{"formula": "Tl6SiGeF14", "sg": "Cmmm", "xc": "r2SCAN meta-GGA", "calculated band gap [eV]": 3.9}
{"formula": "rock salt NaCl", "xc": "HSE06@PBE", "calculated band gap [eV]": 6.3, "expt.": "band gap 8.5 eV"}
{"formula": "delta′-NbN", "sg": "P63/mmc", "xc": "DFT (PBE)", "lattice constant a [angstrom]": 2.982, "c [angstrom]": 5.567, "crystal density [g/cm^3]": 8.285, "mean NN distance [angstrom]": 2.214, "shortest nearest-neighbor distance [angstrom]": 2.214, "expt.": "a = 2.968, c = 5.549 Å (δ', anti-NiAs type, 298 K); NbN (NaCl type, Fm-3m): density 8.4 g/cm³"}
{"formula": "WMoSe3Te", "sg": "P3m1", "case": "neutral W(Se) (site 3 of 3), 24-atom supercell", "xc": "r2SCAN+rVV10", "mean outward displacement of first-shell atoms from the defect site [angstrom]": -0.143, "max. displacement of host atoms [angstrom]": 0.143}
{"formula": "Al2Ga6Te3Se3S2", "sg": "Pm", "xc": "PBE+D4", "directionally averaged hole effective mass (harmonic mean) [m0]": 0.331}
{"formula": "lanthanum nickel sulfide La2NiS4", "sg": "I4/mmm", "case": "(1 0 0) slab, 7.0 Å thin film", "xc": "DFT (PBE)", "E_surf [J m-2]": 0.5}
{"formula": "Ca2Si2As3Br3", "sg": "Cm", "case": "(010) surface, 6.2 Å film", "xc": "DFT (PBEsol)", "calculated direct band gap [eV]": 1.412}
{"formula": "GeSi2C2Sn", "sg": "Cm", "xc": "r2SCAN+rVV10", "density of states within about 0.2 eV of the Fermi energy [states/eV per atom]": 0.054}
{"formula": "Ca6N2SbAs", "sg": "Fm-3m", "xc": "DFT (PBE)", "volume [Å^3/atom]": 22}
{"formula": "ordered In0.75Ga0.25Se", "sg": "Cm", "xc": "SevenNet-0+D3(BJ) (machine-learned potential)", "compression modulus [GPa]": 32}
{"formula": "AlBP2", "case": "sheet", "xc": "PET-OMAD-S+D3(BJ) (machine-learned potential)", "remark": "doubtful: the cell and its end members may not have kept one structure", "ΔE_mix vs. isostructural 2D BP and 2D AlP [meV atom⁻¹]": 200.5}
{"formula": "AlIn5P3As3", "sg": "Cm", "xc": "PW91", "remark": "doubtful: the gap is so narrow that the bands may be inverted", "directionally averaged hole effective mass (harmonic mean) [m0]": 0.063}